Simulation summary

We ran DFT-r2SCAN on LuTaO4 (space group Pnna) and found that its electronic permittivity by r2SCAN is 4.40. In the lab, LuTaO4 (M'-type fergusonite, P2/a, P2/c) shows an electronic permittivity of 4.18 (ceramic, 300 K, infrared reflectivity fit).
We ran DFT-PBE on ZnS2O7 (space group C2) and found that its volume is 14 Å³/atom.
When orthorhombic WNbKO6 (space group #46) is calculated with DFT-r2SCAN, the magnetic moment is 0.0 μB/atom.
When rhombohedral Ga6ZnLi3 (space group #166) is calculated with DFT-r2SCAN, the formation energy is -0.3 eV/atom.
When trigonal In2MgS2 (space group #164) is calculated with r²SCAN+rVV10, the calculated band gap is 0.0 eV.
When Cs2LiAlCl6 (space group Fm-3m) is calculated with r²SCAN+rVV10, the density is 3.41 g/cm³, the energy above competing phases is 29 meV/atom and the cohesive energy is 3.65 eV/atom.
We ran r²SCAN+rVV10 on monoclinic SnPt4CoSe12 (space group #12) and found that its share of Se p in the states at the Fermi level is 82 %.
We ran r²SCAN+rVV10 on KMn2SbSe (space group I4mm) and found that its largest atomic moment is 4.05 μB, its magnetisation is 0.00 T and its lead of parallel spins over the best other order is -390 meV per magnetic atom.
When monoclinic Cu2Na2TeO6 (space group #12) is calculated with DFT-r2SCAN, the largest atomic moment is 0.65 μB and the magnetisation is 0.00 T.
We ran r²SCAN+U on tetragonal W4Na3O13 (space group #139) and found that its magnetic moment is 0.0 μB/atom.
When orthorhombic Sb3AsS6 (space group #26) is calculated with r²SCAN+D4, the volume is 24 Å³/atom.
When orthorhombic V2PO4N (space group #43) is calculated with r²SCAN+rVV10, the lead of parallel spins over the best other order is -51 meV per magnetic atom.